{"compound": "orthorhombic V6Mo3Mn2Cr", "space_group": "#65", "method": "GGA-PBEsol", "density of states within about 0.4 eV of the Fermi level [states/eV per atom]": 0.699, "shear modulus (Hill average) [GPa]": 86.37, "Young's modulus (Hill average) [GPa]": 231.8, "highest zone-centre vibration of the computed cell [cm⁻¹]": 341.0, "energy of mixing from V2MoCr and V2MoMn in the P4/mmm structure [meV/atom]": -6.826, "Poisson's ratio (Hill average)": 0.342}
{"compound": "cubic BaSrMgMoO6", "space_group": "#216", "method": "GGA-PBEsol", "calculated band gap [eV]": 2.1}
{"compound": "hexagonal HfCoP", "space_group": "#189", "method": "GGA-PBEsol", "lowest optical phonon at the zone centre (negative if imaginary) [cm⁻¹]": 122.8}
{"compound": "NiAs-type SnCu", "method": "TPSS", "energy of formation [eV/atom]": 0.0}
{"compound": "tetragonal HfZrAg", "space_group": "#107", "method": "PET-OMat-S (machine-learned potential)", "lowest optical phonon at the zone centre (negative if imaginary) [cm⁻¹]": 104.6}
{"compound": "NiAs-type TiAs", "system": "+3% shear strain between [11-20] and [1-100]", "method": "GGA-PBEsol", "electron-phonon coupling constant λ": 0.348, "electrons' mean free path at 300 K [nm]": 3.617}
{"compound": "rhombohedral Sr3Zn3BiAs2H3", "space_group": "#146", "system": "at 2.5 GPa", "method": "HSE", "lattice constant a [Å]": 7.412, "lattice constant c [Å]": 14.46, "density [g/cm³]": 5.945, "mean distance to the nearest neighbour [Å]": 2.114, "shortest distance from Sr to its first shell of neighbours [Å]": 2.477, "longest distance from Sr to its first shell of neighbours [Å]": 2.538}
{"compound": "orthorhombic CuPt2NiAl4", "space_group": "#65", "method": "HSE", "calculated band gap [eV]": 0.0}
{"compound": "tetragonal MgRh2CuB", "space_group": "#123", "system": "on the lattice of MgRh2PtB", "method": "r²SCAN", "remark": "doubtful: two programs disagree under PBEsol", "resistivity times mean free path, ρλ (along c) [10⁻¹⁶ Ω m²]": 42.20}
{"compound": "orthorhombic MnIr", "space_group": "#51", "method": "r²SCAN+SOC", "remark": "not the ground state; doubtful", "volume [Å³/atom]": 12, "experimental value": "MnIr (P4/mmm): volume = 13.53 Å³/atom (diffraction)"}
{"compound": "orthorhombic Hf3Pb", "space_group": "#63", "method": "r²SCAN", "volume [Å³/atom]": 22}
{"compound": "GeSe", "space_group": "Cmc21", "method": "rVV10", "volume [Å³/atom]": 27, "experimental value": "GeSe (Pnma): volume = 22.91 Å³/atom (diffraction)"}
{"compound": "Ti3Pt2PdIn2Al", "space_group": "Amm2", "method": "r²SCAN+rVV10+SOC", "remark": "doubtful: it includes the strain energy of another functional's geometry", "energy of formation [eV/atom]": -0.7}
{"compound": "rhombohedral Zr2ZnC", "space_group": "#166", "method": "PET-MAD-S 1.6 (machine-learned potential)", "energy of formation [eV/atom]": -0.7}
{"compound": "tetragonal Ta2MoCo", "space_group": "#123", "method": "optB88-vdW", "remark": "doubtful: it includes the strain energy of another functional's geometry", "energy of formation [eV/atom]": -0.2}
{"compound": "33R-SiC", "system": "-1.5% biaxial strain in the (0001) plane", "method": "r²SCAN", "volume [Å³/atom]": 10, "experimental value": "unstrained SiC (P3m1): volume = 10.34 Å³/atom (diffraction)"}